DFT results

compound; symmetry; system; measured; functional; remark; result
InGaAsSb(112̄0) surface; P3m1, trigonal; film 4.4 angstroms in thickness; -; GGA-PBE; -; surface energy σ 0.33 J m-2
B-type yttrium oxide; -; point defect P(O) (site 5 of 5), substitution level 1/18; -; GGA-PBE; -; "total spin magnetic moment of the cell 1 Bohr magnetons; maximum local spin moment 0.424 Bohr magnetons"
La₃Al₁₁; C2/m, monoclinic; neutral point defect V(Al) (12-fold site), La-rich limit, 28-atom supercell; -; r²SCAN; -; formation energy 0.67 eV
Au₃In₃Sb₂; Pmm2, orthorhombic; -; -; GGA-PBE; -; density of states N(E) averaged over approximately EF ± 0.4 eV 0.403 states/eV per atom
Sc₂YInO₆; R3, rhombohedral; -; -; r²SCAN; -; θD^el 539.1 K
Ga₂TeSe; P3̄m1, trigonal; -; -; PET-OMat-S+D3(BJ) (machine-learned potential); without LO-TO splitting; highest phonon wavenumber at q = 0 (without LO–TO splitting) 286 cm-1
VMoW₂O₁₀; Cm, monoclinic; -; -; HSE03; -; total magnetic moment per atom 0.16 μB per atom
W2Mo; C2/m; (110) surface, 9.0 Å film; -; r2SCAN+rVV10; -; work function Φ 4.07 eV
Ca₄Zr₄S₁₁O; P1, triclinic; -; -; GGA-PBE; -; volume 21.8 Å³ per atom
Sr2ZrSnO6; C2/m; -; -; GGA-PBEsol; -; "calculated density 5.931 g/cm³; mean nearest-neighbour distance 2.151 Å; lattice constant a 9.937 Å; b-axis lattice constant 5.756 Å; cell length c 5.782 Å; lattice angle β of the conventional cell 125.5 deg"
Be₃ZnS₂Te₂(112̄0) surface; R3m, rhombohedral; film 9.6 angstroms in thickness; -; GGA-PBE; -; EA 3.58 eV
Nb₂VCN₂; I4/mmm, tetragonal; neutral point defect v(C), supercell of 30 atoms; -; GGA-PBEsol; -; density of states N(E) averaged over approximately EF ± 0.4 eV 0.516 states/eV per atom
LaY₂LuO₆(112̄0) surface; P3m1, trigonal; film 3.7 angstroms in thickness; -; GGA-PBEsol; -; "mean nearest-neighbour distance 2.124 Å; film thickness measured between the outermost atomic centers 2.179 Å; closest atom–atom distance 2.049 Å"
Si₃CGe₂; P3m1, trigonal; point defect B(C), +2.25% biaxial strain in the (0001) plane (indexed on the ordered cell), 1 in 4; -; GGA-PBEsol; -; density of states N(E) averaged over approximately EF ± 0.4 eV 0.127 states/eV per atom
aluminum arsenide; -; -; volume = 22.67 Å³/atom (diffraction); PET-MAD-S 1.6 (machine-learned potential); -; volume 22.9 Å³ per atom
barium yttrium tantalate(110) surface; Fm3̄m, cubic; film 6.0 angstroms in thickness; -; PBE0@PBE; -; EA 2.19 eV
TiNbO₄; P4̄2₁m, tetragonal; -; -; LDA; -; "lattice constant a 4.684 Å; cell length c 5.922 Å"
BiSbSe₂Te; -; point defect S(Se) (next to 1 Bi and 2 Sb) in a sheet, substitution level 1/8; -; LDA; doubtful; IP 5.74 eV
Al₂BAs₃(112̄0) surface; P3m1, trigonal; film 9.5 angstroms in thickness; -; GGA-PBE; -; IP 4.97 eV
alumina(112̄0) surface; R3m, rhombohedral; film 7.6 angstroms in thickness; -; GGA-PBE; -; "mean nearest-neighbour distance 1.806 Å; film thickness measured between the outermost atomic centers 7.290 Å; closest atom–atom distance 1.713 Å"
Sc₃Al₂N₅; C2/m, monoclinic; -; -; GGA-PBEsol; -; "calculated density 4.267 g/cm³; mean nearest-neighbour distance 2.113 Å; lattice constant a 10.07 Å; b-axis lattice constant 3.046 Å; cell length c 7.486 Å; lattice angle β of the conventional cell 118.7 deg"
titanium monoboride; Pnma, orthorhombic; point defect Hf(Ti), dopant: Hf, 6.25%; -; GGA-PBEsol; -; "lattice constant a 6.092 Å; b-axis lattice constant 3.046 Å; cell length c 4.552 Å; average nearest-neighbor distance at the 7-coordinate dopant site 2.420 Å; relative change in volume per atom 1.505 %"
InAlO3; R3c; (11-20) surface, 10.3 Å film; -; GGA-PBEsol; -; IP 6.67 eV
InGa₃N₄; P3m1, trigonal; point defect Pb(Ga) (site 1 of 3), substitution level 1/12; -; r²SCAN; doubtful: it includes the strain energy of another functional's geometry; substitutional energy 3.90 eV
LiAg₂(001) surface; P2/m, monoclinic; film 20.2 angstroms in thickness; -; PBE+D3; -; surface energy σ 1.27 J m-2
Sr₄SeS₃; Pm3̄m, cubic; -; -; LDA; -; formation energy from the elements -2.26 eV per atom
ZrSnTe; P4/nmm, tetragonal; neutral point defect V(Sn), supercell of 24 atoms; -; LDA; -; "avg. 1NN radial relaxation around the defect (+ outward, − inward) -0.074 Å; maximum host-atom displacement 0.192 Å"
Sn₃SSe₅; P31m, trigonal; neutral point defect V(Sn), 27-atom supercell, elemental reference states; -; r²SCAN; doubtful: it includes the strain energy of another functional's geometry; formation energy 3.28 eV
Si2CGe; Cm; (010) surface, 3.4 Å film; -; GGA-PBEsol; -; "mean nearest-neighbour distance 1.933 Å; film thickness measured between the outermost atomic centers 3.343 Å; closest atom–atom distance 1.788 Å"
Na₂MgS₂; P4̄m2, tetragonal; -; -; GGA-PBEsol; -; "mean high-frequency relative permittivity 3.481; zero-frequency electronic refractive index (directional average) 1.866; refractive index difference ne − no -0.099"
MgYTl; P-62m; -; -; MACE-MPA-0 (machine-learned potential); -; formation energy from the elements -0.35 eV per atom
spherocobaltite (cobalt carbonate); -; point defect B(C), dopant: B, 25%; -; LDA; "not the ground state; doubtful: the moment doesn't fit the electron count, so bands are partly filled on this k-mesh"; "total spin magnetic moment of the cell 12.42 Bohr magnetons; maximum local spin moment 2.556 Bohr magnetons"